Simulation summary

When Ba$_2$LaNbO$_6$ (Fm-3m, cubic) is calculated with r2SCAN (remark: doubtful: it includes the strain energy of another functional's geometry), the ΔE$_f$ is -3.3 eV/atom.

When Ba$_4$TiCr$_3$O$_{12}$ (Cmmm, orthorhombic) is calculated with PBE+U, the V/N is 13 Å^3/atom.

When GaAl$_4$P$_5$ (Imm2, orthorhombic) is calculated with PBEsol+D3 (remark: doubtful), the conduction-band effective mass is 0.32 m₀.

We ran PBEsol on Cd$_3$Se$_2$Te (Cmc2$_1$, orthorhombic) (+1% biaxial strain in the (010) plane) and found that its distance from cadmium to the furthest atom in its first coordination sphere is 2.813 Å and its lattice strain perpendicular to the (010) planes is -0.858 %.

We ran r2SCAN on TiVO4 (Pmmm) (-1% biaxial strain in the (001) plane) and found that its D(E) averaged from about 0.4 eV below to about 0.4 eV above E$_F$ is 0.305 states/eV per atom, its spin polarization P close to the Fermi level is 99.52 % and its highest spin moment of any atom is 1.110 μB.

We ran PET-MAD-S 1.6 (machine-learned potential) on NaNbO3 (R3m) and found that its lowest optical phonon frequency at Γ (imaginary shown as negative) is 94.31 cm^-1.

When InCuH$_2$O$_2$ (C2, monoclinic) is calculated with PBEsol, the V/N is 11 Å^3/atom.

When PbSi2C2Sn (Imm2) is calculated with optB88-vdW, the D(E) averaged from about 0.2 eV below to about 0.2 eV above E$_F$ is 0.194 states/eV per atom.

When GeCP$_2$H$_5$I$_3$ (Amm2, orthorhombic) (on the lattice of SnCP2H5I3) is calculated with LAK, the hole conductivity effective mass (directional harmonic mean) is 0.843 m₀.

When BaPbZr$_2$O$_6$ (P4/mmm, tetragonal) is calculated with LDA, the V/N is 14 Å^3/atom.

We ran r2SCAN on CoCu (P-6m2, hexagonal) and found that its magnetic moment is 0.9 μ_B/atom.

When NaMnAsO$_4$ (Pnma, orthorhombic) (+2.4% shear strain between [010] and [100]) is calculated with PBE (remark: not the ground state), the highest spin moment of any atom is 4.098 μB, the strain energy E$_s$ is 0.606 meV atom⁻¹ and the tangential stress is 0.605 GPa.

When Pt$_3$GeSi (Cmcm, orthorhombic) (-1% biaxial strain in the (001) plane) is calculated with r2SCAN, the a is 3.233 Å, the length of lattice vector b is 12.18 Å, the c-axis length is 7.813 Å, the calculated density is 14.81 g/cm3, the ⟨d$_{NN}$⟩ is 2.527 Å and the distance from germanium to the closest atom in its first coordination shell is 2.547 Å.

We ran LDA on Y$_6$InGaN$_8$ (C2/m, monoclinic) and found that its mean distance between the indium site and the 6 closest atoms is 2.329 Å.

We ran PBEsol on La$_2$NiSi$_6$ (Amm2, orthorhombic) (on the lattice of La2PtSi6) and found that its ⟨d$_{NN}$⟩ is 2.526 Å and its mean distance between the nickel site and the 5 closest atoms is 2.340 Å.

When barium iron niobate (Ba$_2$FeNbO$_6$) (Amm2, orthorhombic) is calculated with r2SCAN (remark: doubtful: it includes the strain energy of another functional's geometry), the ΔE$_f$ is -2.8 eV/atom.

When Ga$_3$AlAs$_4$ (Pmm2, orthorhombic) (+1% uniaxial strain along [100]) is calculated with GFN1-xTB (tight binding), the V/N is 24 Å^3/atom.

Measurements on unstrained TiO2 (rutile, P42/mnm) find a = 4.594, c = 2.962 Å and a density of 4.245 g/cm³. We ran PBE on rutile titanium dioxide (P4$_2$/mnm, tetragonal) (-1% uniaxial strain along [001]) and found that its a is 4.663 Å, its c-axis length is 2.938 Å, its calculated density is 4.153 g/cm3, its ⟨d$_{NN}$⟩ is 1.953 Å, its distance from titanium to the closest atom in its first coordination shell is 1.953 Å and its distance from titanium to the furthest atom in its first coordination sphere is 2.010 Å.

We ran r2SCAN on ZrTi3O8 (C2/m) (at 12 GPa) and found that its calculated band gap E$_g$ is 2.7 eV.

When TaVO$_4$ (Cmmm, orthorhombic) is calculated with CHGNet 0.3.0 (machine-learned potential), the V/N is 12 Å^3/atom.

When RbGeBrI$_2$ (Cm, monoclinic) (+1.2% uniaxial strain along [001]) is calculated with PBEsol, the hole conductivity effective mass (directional harmonic mean) is 0.131 m₀, the strain energy E$_s$ is 0.277 meV atom⁻¹ and the uniaxial stress σ (positive in tension) is 0.237 GPa.

When Ni (Fm-3m) is measured, the ordered moment is 0.62 μB (for Ni, neutron scattering). When Ni (Fm-3m) is calculated with r2SCAN, the D(E) averaged from about 0.2 eV below to about 0.2 eV above E$_F$ is 1.273 states/eV per atom, the average electron speed at the Fermi level is 3.437 10⁵ m/s, the spin polarization P close to the Fermi level is -77.55 % and the highest spin moment of any atom is 0.738 μB.

We ran PET-OMat-S (machine-learned potential) on TiGeSi (F222, orthorhombic) (-3% uniaxial strain along [001]) and found that its strain energy E$_s$ is 13.75 meV atom⁻¹ and its uniaxial stress σ (positive in tension) is -10.07 GPa.

We ran PBE on MoGeSi (Pnma) (-1.2% biaxial strain in the (001) plane) and found that its calculated band gap E$_g$ is 0.0 eV.

We ran PBEsol on HfZr$_2$SiO$_8$ (Pmmm, orthorhombic) and found that its calculated density is 6.207 g/cm3, its ⟨d$_{NN}$⟩ is 1.969 Å, its a is 3.114 Å, its length of lattice vector b is 6.606 Å, its c-axis length is 6.724 Å and its mean distance between the silicon site and the 8 closest atoms is 2.222 Å.

We ran PBEsol on ZrSi$_5$Ge$_6$ (C2, monoclinic) and found that its V/N is 23 Å^3/atom.

We ran r2SCAN+rVV10 on GaB$_4$N$_5$ (R3m, rhombohedral) (+1% biaxial strain in the (10-10) plane) and found that its conduction-band effective mass is 0.49 m₀.

We ran PBEsol on InAlPSb (R3m, rhombohedral) and found that its elastic tensor component C$_{44}$ is 25.31 GPa, its Poisson's ratio (Voigt–Reuss–Hill average) is 0.284, its Vickers hardness predicted by an empirical model is 4.478 GPa, its aggregate compressional wave velocity V$_P$ is 4.678 km s⁻¹, its v$_t$ (polycrystal) is 2.569 km s⁻¹ and its Θ$_D$ (elastic) is 283.5 K.

When a freestanding sheet of Sn$_2$PtSSe$_5$ is calculated with LDA (remark: doubtful), the ionization potential is 5.9 eV.

We ran SevenNet-0 (machine-learned potential) on ScTaC$_2$ (R-3m, rhombohedral) and found that its G$_{VRH}$ is 122.1 GPa, its Young's modulus E in the Hill approximation is 313.5 GPa, its elastic tensor component C$_{11}$ is 394.5 GPa, its elastic tensor component C$_{12}$ is 154.3 GPa, its elastic tensor component C$_{13}$ is 178.6 GPa and its elastic tensor component C$_{33}$ is 368.3 GPa.

We ran GW (G₀W₀@PBE) on NaAuClI (Pmm2, orthorhombic) and found that its calculated band gap E$_g$ is 1.8 eV.

When nickel diarsenide (NiAs$_2$) (C2/c, monoclinic) (+2% uniaxial strain along [001]) is calculated with PET-OMAD-S (machine-learned potential), the strain energy E$_s$ is 4.813 meV atom⁻¹ and the uniaxial stress σ (positive in tension) is 4.541 GPa.